Computed values

Crystal  Space group  System  Functional  Remark  Result  observed
Al3NPSb  P3m1, trigonal  -1.5% [11-20] uniaxial strain  MACE-MPA-0 (machine-learned potential)  -  average volume per atom 19.1 A^3/atom  -
Sc3AlN4  C2/m, monoclinic  (001) in-plane biaxial strain of -2.4%, no out-of-plane cell relaxation  DFT-PBEsol  without LO-TO splitting  highest Γ-point phonon frequency 704 1/cm  -
In4As3Sb  Pmm2  -  PET-OMat-S (machine-learned potential)  -  heat of formation -0.19 eV/atom  -
WTiSi4  Cmme, orthorhombic  -  DFT-PBE  -  average volume per atom 14.0 A^3/atom  -
TaRu2IrO8  Imm2, orthorhombic  P = 10 GPa  CHGNet 0.3.0 (machine-learned potential)  -  average volume per atom 10.8 A^3/atom  -
rhombohedral BiFeO3  R3c  -0.5% biaxial strain in the (0001) plane  DFT-PBE  doubtful  hole effective mass mh* harmonically averaged over directions 3.202 mₑ  -
YAl3N4  P3m1, trigonal  -  SevenNet-0 (machine-learned potential)  -  heat of formation -1.27 eV/atom  -
RuCoIr2Si8  P2/m, monoclinic  P = 2.5 GPa  optB88-vdW  -  average DOS within approximately ±0.4 eV of the Fermi level 0.439 states/eV per atom  -
Na2NiO2  Immm, orthorhombic  +2% [100] uniaxial strain  DFT-PBEsol  -  strain energy per atom 3.399 meV per atom; uniaxial stress (+ tensile, − compressive) 4.471 GPa  -
CdSiSbCl  P3m1, trigonal  -  rev-vdW-DF2  -  ρ 4.333 g/cm3; mean nearest-neighbour (NN) spacing 2.614 Å; lattice parameter a 4.237 Å; c 14.68 Å; average Sb-site bond length (first coordination sphere) 2.696 Å  -
SrTl  Pm-3m, cubic  +1.2% equibiaxial strain in (001)  DFT-r2SCAN  -  average volume per atom 34.1 A^3/atom  unstrained SrTl (Pm-3m): volume = 32.92 Å³/atom (diffraction)
Ga2AlSbAs2  I-4m2  -  PET-OMAD-S (machine-learned potential)  -  elastic constant C44 43.95 GPa; Poisson's ratio (Hill) 0.261; empirically estimated Vickers hardness 4.998 GPa; polycrystalline longitudinal sound velocity 4.558 km s⁻¹; polycrystalline shear wave velocity 2.593 km s⁻¹; ΘD (elastic) 295.0 K  -
MgMnF4  P4/mmm  -  DFT-PBE  -  ρ 3.835 g/cm3; mean nearest-neighbour (NN) spacing 2.201 Å; lattice parameter a 3.616 Å; c 5.142 Å; mean distance d_avg of the 8 nearest atoms from the Mg site 2.192 Å  -
TiSiO4  F-43m  +0.75% biaxial strain in the (001) plane  DFT-PBE  -  ρ 1.843 g/cm3; mean nearest-neighbour (NN) spacing 1.664 Å; shortest Ti–neighbor distance in the first coordination shell 1.812 Å; first-shell Ti bond distance (max.) 1.812 Å; out-of-plane strain normal to (001) -1.125 %  -
CoNi3V8  Pm-3m, cubic  -  DFT-PBE  -  net spin moment 0.10 μB per atom  -
EuAlGe  P-6m2, hexagonal  -  MACE-MPA-0 (machine-learned potential)  -  heat of formation -0.56 eV/atom  -
Fe2PtPdNi8  Pm  -  DFT-PBE  -  shortest Pt–neighbor distance in the first coordination shell 2.520 Å; first-shell Pt bond distance (max.) 2.733 Å  -
LuAlO3  R32  -  HSEsol  -  calculated smallest valence-to-conduction band gap at the same k-point 5.889 eV  -
Li2MnF6  P42/mnm  -1.6% biaxial strain in the (001) plane  RPBE  -  hole effective mass mh* harmonically averaged over directions 6.088 mₑ; maximum site-projected spin moment 2.642 μB  -
YScAl2N4  R-3m, rhombohedral  -  DFT-PBEsol  -  average volume per atom 10.5 A^3/atom  -
TiZrO4  Cmmm, orthorhombic  using the HfZrO4 cell parameters  SevenNet-0 (machine-learned potential)  without LO-TO splitting  highest Γ-point phonon frequency 655 1/cm  unstrained TiZrO4 (alloy, Pbcn): highest zone-centre phonon = 799 cm⁻¹ (Raman spectroscopy)
InGa2AlO6  R3, rhombohedral  -  DFT (LDA)  -  average electron effective mass 0.26 mₑ  -
PbSi3C3Sn  R3m, rhombohedral  -  DFT-r2SCAN  -  average DOS within approximately ±0.2 eV of the Fermi level 0.188 states/eV per atom  -
nickel monosilicide (NiSi)  Pmmn, orthorhombic  -  r²SCAN+rVV10  -  average DOS within approximately ±0.2 eV of the Fermi level 0.254 states/eV per atom; mean carrier speed at the Fermi energy 6.180 10⁵ m/s  -
W2HfS3Se3  -  two-dimensional (2D) nanosheet  DFT-PBE  -  mean nearest-neighbour (NN) spacing 2.498 Å; thickness t measured between outermost atomic centres 3.451 Å; lattice parameter a 3.356 Å; b-axis lattice constant 17.51 Å; mean distance d_avg of the 6 nearest atoms from the Hf site 2.559 Å  -
GaAl2Sb3  Cc, monoclinic  -  r²SCAN0  doubtful: it includes the strain energy of another functional's geometry  ΔE vs. Imm2 order -0.016 meV per atom  -
zirconium diiodide (ZrI2)  -  two-dimensional (2D) nanosheet  DFT-PBEsol  -  CBM depth below vacuum 3.70 eV  -
Ti4CrN5  R-3m, rhombohedral  P = 3 GPa  DFT-PBE  -  average DOS within approximately ±0.2 eV of the Fermi level 0.427 states/eV per atom; spin polarization ratio near the Fermi energy -4.00 %; maximum site-projected spin moment 2.233 μB  -
TaZrN2  P3m1, trigonal  -  DFT-PBE  -  average DOS within approximately ±0.2 eV of the Fermi level 0.709 states/eV per atom; mean carrier speed at the Fermi energy 2.895 10⁵ m/s  -
rock-salt vanadium nitride  -  using the VO cell parameters  DFT-PBE  -  net spin moment 0.00 μB per atom  -
K2Sn2AsSb  P3m1, trigonal  -  DFT-HSE06  doubtful: the step to a band edge, which was taken from another method's bands, may not hold here  calculated bandgap 0.36 eV  -
BaCaCr2O6  P4/mmm, tetragonal  (001) in-plane biaxial strain of -3%, no out-of-plane cell relaxation  DFT-PBEsol  not the ground state  average DOS within approximately ±0.2 eV of the Fermi level 0.660 states/eV per atom; spin polarization ratio near the Fermi energy 62.78 %; average in-plane stress (tensile positive) -12.29 GPa  -